Simulation summary

With DFT (r2SCAN), we obtain for Cs2SrBrCl3 [Pnma] an atomic volume of 40.5 A^3/atom.
Calculations on CeNiIn2 [Cmcm] with DFT (r2SCAN) yield a formation energy per atom of -0.47 eV per atom.
With a fit to the RPA's screening (on r2SCAN's bands), we obtain for SiClF3 [R3m] an inverse screening length of 1.32 Å⁻¹.
Calculations on Ca2SiO3(OH)2 [Pbca] with DFT (r2SCAN) yield a shear elastic modulus of 39 GPa and an E of 100 GPa.
With DFT (r2SCAN), we obtain for Ta2Os3Si [P63/mmc] a magnetization M of 0.00 Bohr magnetons per atom.
Calculations on ordered In0.5Al0.5P [I-42d] with hybrid DFT (HSE06) yield a theoretical smallest direct band-gap energy Eg,dir of 2.35 eV. Measurements on In0.5Al0.5P (alloy, F-43m) find a smallest direct gap of 2.69 eV (film, 5 K).
Calculations on Tb3TiBi5 [Pbcm] with r2SCAN+rVV10 yield a formation energy per atom of -0.69 eV per atom.
Calculations on Zr6VSiC2 [Fm-3m] with DFT-PBE yield an atomic volume of 18.3 A^3/atom.
Calculations on In2Hf5O13 [P1] with DFT-PBE yield an atomic volume of 11.9 A^3/atom.
Calculations on KCu2NbSe4 [Ama2] with hybrid DFT (HSE06) yield a theoretical smallest direct band-gap energy Eg,dir of 2.25 eV.
With r2SCAN+U, we obtain for NiMn2MoO6 [R3] a formation energy per atom of -1.84 eV per atom.
With DFT (r2SCAN), we obtain for Mo4SiP3 [P-6m2] an atomic volume of 14.5 A^3/atom.
With DFT (r2SCAN), we obtain for B3 AgF a formation energy per atom of -1.00 eV per atom. Measurements on AgF (fluorargyrite) find a formation enthalpy of -48.9 kcal/mol (298 K).
Calculations on GaSiCl3 [P2/m] with r2SCAN+rVV10 yield a theoretical density of 2.48 g/cm³, an energy relative to the most stable decomposition products of 87 meV/atom and an atomization energy per atom of 3.40 eV per atom.
Calculations on Bi4MnSe7 [C2/m] with r2SCAN+rVV10 yield a formation energy per atom of -0.51 eV per atom.
With DFT (r2SCAN), we obtain for MnAsO4·H2O [C2/c] a current spin polarization along the optimal direction of 0.0 %, a maximum altermagnetic spin splitting of 0.00 eV, an average altermagnetic spin splitting of 0.000 eV and an energy gain of the most stable altermagnetic configuration over the lowest non-altermagnetic one of -2.9 meV per magnetic atom.
Calculations on wurtzite LiF [P63mc] with DFT (r2SCAN) yield a theoretical smallest direct band-gap energy Eg,dir of 8.58 eV. Measurements on LiF (NaCl structure, Fm-3m) find a band gap of 13.6 eV.
Calculations on MnNi5Pd2 [Immm] with DFT-PBE yield a formation energy per atom of -0.01 eV per atom.
With DFT (r2SCAN), we obtain for Li2UZrSe4 [R-3m] a formation energy per atom of -1.53 eV per atom.
Calculations on LiGaO2 [Pna21] with DFT (r2SCAN) yield a formation energy per atom of -2.22 eV per atom.
With r2SCAN+U, we obtain for Cs2CuNiO4 [P42/m] a magnetization M of 0.38 Bohr magnetons per atom.
Calculations on KOH·2H2O [P4mm] with DFT (r2SCAN) yield a theoretical smallest direct band-gap energy Eg,dir of 5.50 eV.
Calculations on NaTl2CuS2 [P-4m2] with DFT (r2SCAN) yield a theoretical density of 6.73 g/cm³ and an atomization energy per atom of 2.99 eV per atom.
With hybrid DFT (HSE06), we obtain for RuP3 [P-1] a magnetization M of 0.00 Bohr magnetons per atom.